Q: What does PBEsol give for CrCo2Ge [P4/mmm] (-1.6% (110) biaxial strain)?
A: The cell volume per atom is 11.3 Å³/atom.

Q: What does GAM give for Sc2MnCdC [P4/mmm]?
A: The cell volume per atom is 17.4 Å³/atom.

Task: estimate the HISS result for RhCu4Al5 [C2/m] (+4.5% (010) biaxial strain).
Answer: cell volume per atom 14.8 Å³/atom

Q: What does PBEsol give for Pd3In2 [P-3m1]?
A: The cell volume per atom is 18.5 Å³/atom.

Task: estimate the PET-OMat-S (machine-learned potential) result for InAu2Bi [Amm2].
Answer: cell volume per atom 24.9 Å³/atom

Q: What does PBEsol give for rock-salt stannous telluride [Fm-3m]?
A: The cell volume per atom is 30.9 Å³/atom.
When SnTe (Fm-3m) is measured, the volume is 31.45 Å³/atom (diffraction).

Task: estimate the MACE-MPA-0 (machine-learned potential) result for CrRhPtPd [P4mm] (-3% (100) biaxial strain).
Answer: cell volume per atom 13.9 Å³/atom

Task: estimate the SevenNet-l3i5 (machine-learned potential) result for Al4AsSb3 [R3m].
Answer: cell volume per atom 28.7 Å³/atom

Q: What does r2SCAN give for Hg2STe [R3m]?
A: The cell volume per atom is 30.7 Å³/atom.

Q: What does PET-OMat-S (machine-learned potential) give for Ruddlesden-Popper distrontium titanate [I4/mmm]?
A: The cell volume per atom is 13.9 Å³/atom.
Experimentally, Sr2TiO4 (I4/mmm) has a volume of 13.58 Å³/atom (diffraction).

Task: estimate the PBEsol result for NbW2Ge2Si4 [Fmm2].
Answer: cell volume per atom 14.2 Å³/atom

Q: What does HSE06 give for Sc4TeSe5 [C2] (+1.2% uniaxial deformation along [100])?
A: The cell volume per atom is 25.4 Å³/atom.

Q: What does r2SCAN give for Sc2InN [R-3m] (-1% uniaxial strain along [0001])?
A: The cell volume per atom is 17.1 Å³/atom.

Q: What does PET-OMAD-S (machine-learned potential) give for Ba3Sr3Zn2CdGa3 [Imm2]?
A: The cell volume per atom is 30.7 Å³/atom.

Task: estimate the r2SCAN result for Cu6SnMoS8 [F-43m] (at 6 GPa).
Answer: cell volume per atom 18.2 Å³/atom

Q: What does SG4 give for La4Ni6Pt2SiGe7 [I-42m]?
A: The cell volume per atom is 17.0 Å³/atom.